First-principles data

- lithium fluoride, based on the r2SCAN crystal structure: DFT-HSE06 (remark: on the structure from r²SCAN, of the electrons alone, at long wavelengths) optical index n 1.40, n<sub>max</sub> − n<sub>min</sub> 0.000 [expt.: refractive index 1.394]
- LiSrAlF6 (P-31c): LAK volume per atom 13 Å³/atom
- rock-salt lead telluride: revTPSS length of lattice vector a 6.500 angstrom [expt.: a = 6.443 Å (rock salt, 300 K)]
- Ga<sub>4</sub>SnS<sub>7</sub> (Pc), based on the r2SCAN crystal structure: LC-ωPBE computed VBM–CBM gap 8.1 eV [expt.: band gap 3.1 eV]
- scheelite-type strontium molybdate: LAK length of lattice vector a 5.436 angstrom, c 12.073 angstrom [expt.: a = 5.396, c = 12.023 Å (scheelite, 303 K, X-ray powder diffraction)]
- Hg3Se2Br2 (C2/m): optB86b-vdW length of lattice vector a 17.525 angstrom, lattice constant b 9.329 angstrom, c 9.999 angstrom, ∠(a, c) 90.60 ° [expt.: a = 17.529, b = 9.408, c = 9.775 Å (on the paper's own axes)]
- tin(IV) fluoride (I4/mmm): OFR2 length of lattice vector a 4.083 angstrom, c 7.832 angstrom [expt.: a = 4.048, c = 7.93 Å (SnF4 type)]
- BaTm<sub>2</sub>CuO<sub>5</sub> (Pnma): PBE0 (remark: 4f levels left out) computed VBM–CBM gap 4.6 eV
- Cs<sub>3</sub>Cu<sub>2</sub>I<sub>5</sub> (Pnma): r2SCAN+rVV10, corrected for spin-orbit coupling computed lowest direct bandgap 2.86 eV [expt.: optical gap 4.25 eV (as the lowest-energy peak, at 10 K, by photoluminescence excitation spectroscopy, on a single crystal)]
- NaCaB5O6(OH)6·5H2O (P-1): r2SCAN0 volume per atom 8 Å³/atom [expt.: volume 8.61 Å³/atom (diffraction)]
- perovskite KCoF3 (Pm-3m): RPBE (remark: of the electrons alone, at long wavelengths) optical index n 1.68, n<sub>max</sub> − n<sub>min</sub> 0.000 [expt.: refractive index 1.468 (powder, at 589 nm, grain immersion)]
- EuOs<sub>4</sub>Sb<sub>12</sub> (Im-3): r2SCAN+D3 volume per atom 24 Å³/atom
- cristobalite-type boron phosphate (I-4): DFT-HSE06 computed lowest direct bandgap 9.62 eV
- perovskite KNiF3 (Pm-3m): r2SCAN+D4 c<sub>33</sub> 168 GPa, c<sub>44</sub> 38.7 GPa, c<sub>66</sub> 38.7 GPa
- cubic ruthenium diselenide, based on the r2SCAN crystal structure: LC-ωPBE computed lowest direct bandgap 5.87 eV
- FeSi2 (Cmce): DFT-PBEsol ΔH<sub>f</sub> -0.6 eV per atom [expt.: formation enthalpy -81.2 kJ/mol (β)]
- helvine (Be<sub>3</sub>Mn<sub>4</sub>Si<sub>3</sub>O<sub>12</sub>S): PBE0 (remark: in its own antiferromagnetic order) net spin moment 0.0 Bohr magnetons per atom
- wurtzite magnesium telluride: DFT-r2SCAN volume per atom 34 Å³/atom [expt.: volume 32.42 Å³/atom (diffraction)]
- half-Heusler LaPdBi: r2SCAN, corrected for spin-orbit coupling ΔH<sub>f</sub> -1.1 eV per atom
- orthorhombic yttrium barium copper oxide: PET-OMat, harmonic, on a structure that the potential relaxed and DFT didn't (remark: without LO-TO splitting) top zone-centre optical mode 555 cm⁻¹
- Cr2O3 (R-3c): BEEF-vdW c<sub>33</sub> 305 GPa, c<sub>44</sub> 136 GPa, c<sub>66</sub> 93.3 GPa [expt.: C33 362 GPa (eskolaite, 298 K), C44 159 GPa (single crystal)]
- mercury indium sulfide thiospinel: vdW-DF-cx length of lattice vector a 10.911 angstrom [expt.: a = 10.812 Å]
- cobalt phosphorus trisulfide (C2/m): optB88-vdW ΔH<sub>f</sub> -0.3 eV per atom
- KCu<sub>4</sub>AsS<sub>4</sub> (P2<sub>1</sub>): DFT (LDA) ΔH<sub>f</sub> -0.4 eV per atom